orthorhombic magnesium orthogermanate (Mg2GeO4) (Pnma); HSE06; computed min. direct gap 5.50 eV; bandgap calculated with spin–orbit coupling (SOC) 5.50 eV; ρ 4.03 g/cm3; energy relative to the most stable decomposition products 12 meV per atom; vs experiment: density = 4.029 g/cm³ (olivine, single crystal, 298 K); Mg2GeO4 (spinel, Fd-3m): optical gap = 5.1 eV (film, spectroscopic ellipsometry)
monoclinic PdV2O6(11-1) surface (C2/c); r2SCAN; surface energy per unit area 0.50 J m-2
monoclinic Ag16Hg7TiSn8Se32 (Cm); r2SCAN+rVV10; formation enthalpy -0.29 eV atom⁻¹
tetragonal dysprosium orthoniobate; r2SCAN (on a learned potential's structures, which DFT didn't relax again where its forces were small, with any size correction from that potential's own relaxations); E_m (H_i, 3D) 0.397 eV
Chevrel-phase NaMo6Se8; r2SCAN; atomic volume 21.4 A^3/atom; vs experiment: volume = 20.66 Å³/atom (300 K, diffraction)
monoclinic In3Mo15Se19 (P21/m); r2SCAN; G-modulus 20 GPa; Young's modulus 51 GPa
orthorhombic magnesium selenite (MgSeO3) (Pnma); HSE06; formation enthalpy -1.62 eV atom⁻¹; vs experiment: MgSeO3 (phase not stated): formation enthalpy = -899.75 kJ/mol (298 K)
orthorhombic Zn2GaO2N (Cmc21); r2SCAN+rVV10; computed energy gap 1.53 eV
cubic PtSi2 (Fm-3m); r2SCAN; compression modulus 169 GPa
tetragonal BeZnGe2As4 (I-42m), aluminum-for-germanium substitution (AlGe); the study of a defect (r2SCAN, against HSE06's band edges); E_form (mid-gap Fermi level, growth conditions favoring the defect) 0.18 eV
tetragonal ordered GaSb0.5P0.5 (I-42d); HSE06; computed min. direct gap 1.61 eV
tetragonal FeNi3Be2 (P4/mmm); r2SCAN; elongation of the Wulff shape 1; particle flatness (Wulff model) 1; Wulff area fraction of the main facet family 53 %; Wulff-shape surface energy Σγ_hkl A_hkl/ΣA_hkl 2.60 J m-2; E_f of a 5 nm nanoparticle -0.135 eV atom⁻¹; Wulff shape sphericity Ψ 0.94
rhombohedral CdAlSbS (R3m); HSE06; computed energy gap 1.03 eV
CoNiAs (Amm2); r2SCAN; compression modulus 156 GPa
Zn3In2F8 (C2/m); HSE06; computed energy gap 3.45 eV
Ti5Sn (Cmmm), (010) surface; RPBE (remark: on the Ti side of (010), nearest to Ti); dissociative adsorption barrier of gas-phase CO2 (RPBE) 0.089 eV
HoClF2 (Pnma); r2SCAN+rVV10; formation enthalpy -3.88 eV atom⁻¹
Li8Au (I4/mmm); PBEsol; formation enthalpy -0.16 eV atom⁻¹
rhombohedral ordered ZrSb0.5As0.5 (R3m); r2SCAN; compression modulus 112 GPa
hexagonal YMgAu(11-21) surface (P-62m); r2SCAN; surface energy per unit area 1.09 J m-2
orthorhombic ThTaN3 (Pnma); HSE06; magnetic moment per atom 0.00 μB/atom
cubic Mg3InN (Pm-3m); r2SCAN+rVV10; ρ 4.07 g/cm3; energy relative to the most stable decomposition products 95 meV per atom; energy of cohesion 3.03 eV atom⁻¹; density of states at the Fermi energy 0.26 per eV per atom
orthorhombic KBaPSe4 (Pnma); r2SCAN+rVV10; formation enthalpy -1.21 eV atom⁻¹
hexagonal MnNiP (P-62m); r2SCAN+rVV10; maximum magnetic moment on an individual atom 3.20 μB; magnetic polarization J 0.00 T; absolute spin polarisation at the Fermi level 0.00 %; lowest energy among non-FM spin configurations, referenced to FM -60 meV per magnetic atom